Formula; Space group; System; Functional; Remark; Result; experiment
rock-salt zirconium nitride; Fm3̄m; -; PW91; -; bulk modulus B_0 252 GPa; bulk modulus 216 GPa (single crystal, from measured single-crystal elastic constants)
Ge3HfSn2O9; P4mm; on the lattice of Ge3HfTi2O9; PBE; -; electron effective mass 0.43 m_e; -
AuCuSn₂; Imm2; -; rev-vdW-DF2; -; DOS within ~0.4 eV of E_F 0.344 states/eV per atom; -
Ruddlesden-Popper barium orthostannate; I4/mmm; -3.6% biaxial strain in the (001) plane; PBE; -; lowest optical phonon frequency at Γ (imaginary shown as negative) 93.83 cm⁻¹; -
ordered Hf₀.₇₅Zr₀.₂₅N; Cmmm; -0.75% biaxial strain in the (001) plane; PBEsol; -; "DOS within ~0.2 eV of E_F 0.290 states/eV per atom; E_strain 2.255 meV/atom; direction-averaged in-plane stress σ_ip (positive for tension) -4.184 GPa"; -
CSi7; P-4m2; -; PBE; -; "crystallographic density D_x 2.459 g/cm3; average nearest-neighbor distance 2.227 Å; cell length a 3.670 Å; c-axis length 10.46 Å; avg. NN distance at the C site (4 neighbors) 2.082 Å"; -
CdHgIn2Al2O8; Pm; -2.4% biaxial strain in the (001) plane; PBE; -; mean atomic volume 12.4 Å³/atom; -
ordered LaAg₂Mg₀.₅Cd₀.₅; P4/mmm; -; PET-MAD-S 1.6 (machine-learned potential); -; "Voigt–Reuss–Hill shear modulus 3.71 GPa; E_Hill 10.91 GPa; stiffness matrix element C11 63.44 GPa; stiffness matrix element C12 58.09 GPa; stiffness matrix element C13 54.51 GPa; stiffness matrix element C33 68.51 GPa"; -
Ga4PAs3; Cm; -; PBE; -; enthalpy of formation -0.36 eV atom⁻¹; -
Pb₄Sb₂S₅Te₂; R3̄m; -; r²SCAN+rVV10; -; electron effective mass 0.13 m_e; -
TiB₁₂C₂; R3̄m; -; LDA; doubtful: it includes the strain energy of another functional's geometry; enthalpy of formation -0.05 eV atom⁻¹; -
PdAu; Pm3̄m; -; PBE; -; mean atomic volume 16.7 Å³/atom; -
anatase titanium dioxide; -; -; LDA; -; mean atomic volume 11.1 Å³/atom; volume 11.37 Å³/atom (298 K, diffraction)
cubic strontium titanate; -; -; LDA; -; "cell length a 3.862 Å; crystallographic density D_x 5.291 g/cm3; average nearest-neighbor distance 2.091 Å; d_min(Sr–first shell) 2.731 Å; largest Sr–ligand distance in the first coordination shell 2.731 Å"; a = 3.9 Å (cubic perovskite, ceramic, 298 K, powder XRD), density 5.1 g/cm³ (synthetic, specific gravity)
In₂O₃ (indium oxide); R3̄; -; HSE06@PBE; -; theoretical direct gap E_g,dir 2.501 eV; In2O3 (cubic, Ia-3): band gap 2.8 eV
ordered AlTe₀.₂₅Se₀.₃₇₅S₀.₃₇₅; Cm; -; PET-OMat-S+D3(BJ) (machine-learned potential); -; bulk modulus B_0 27 GPa; -